Experiment gives HfS0.5Se1.5 (alloy, P-3m1) a band gap of 1.35 eV (300 K, optical absorption edge). Within LC-ωPBE, ordered HfS0.5Se1.5 (Pm, monoclinic) is found to have a calculated VBM–CBM gap of 5.66 eV.

Within HSE, TiNi2Zn (P4/mmm) is found to have a calculated VBM–CBM gap of 0.00 eV.

Within TASK, HfZrN2O (I4mm, tetragonal) (same cell size and shape as HfTiN2O) is found to have a calculated VBM–CBM gap of 2.49 eV.

Y4RuNi3 (I4/mmm) (+1.5% biaxial strain in the (001) plane, other dimensions held) was studied in HSE, where its calculated VBM–CBM gap equals 0.00 eV.

HMgOF (Pmn21) was studied in HSE, where its calculated VBM–CBM gap equals 7.01 eV.

CuTi4Al5 (P4/mmm, tetragonal) ([001]–[110] shear strain: +1.5%) was studied in HSE, where its calculated VBM–CBM gap equals 0.00 eV.

Within revTPSS, C5FeO5 (C2/c) is found to have a calculated VBM–CBM gap of 3.72 eV.

Sr6AsP2At3 (C2/m, monoclinic) (+2% uniaxial deformation along [100], cell otherwise fixed) was studied in r²SCAN, where its calculated VBM–CBM gap equals 1.96 eV.

CoLi7 (Fm-3m, cubic) was studied in PBEsol+DMFT (remark: not the ground state), where its calculated VBM–CBM gap equals 0.00 eV.

In4GaAsSb4 (Imm2, orthorhombic) was studied in HSE, where its calculated VBM–CBM gap equals 0.18 eV.

Within PBEsol+DMFT, Sr2CrTaO6 (P4/mcc, tetragonal) (remark: not the ground state) is found to have a calculated VBM–CBM gap of 2.33 eV.

La6CoSn2 (P-62m, hexagonal) (biaxially strained by -0.75% in the (0001) plane) was studied in AM05, where its calculated VBM–CBM gap equals 0.00 eV.

Pt6Cu8SnPb (P-1, triclinic) (biaxially strained by -1% in the (001) plane) was studied in r²SCAN, where its calculated VBM–CBM gap equals 0.00 eV.

Ta2Cr2AlC3 (P63/mmc, hexagonal) (biaxially strained by +0.5% in the (0001) plane) was studied in MGGAC, where its calculated VBM–CBM gap equals 0.00 eV.

Within DD-r²SCANH, C4H8N2O2Se (P-1, triclinic) (biaxially strained by +1% in the (010) plane) is found to have a calculated VBM–CBM gap of 4.90 eV.

Within GGA-PBEsol, Na5LiSbAs (R3m, rhombohedral) is found to have a calculated VBM–CBM gap of 0.00 eV.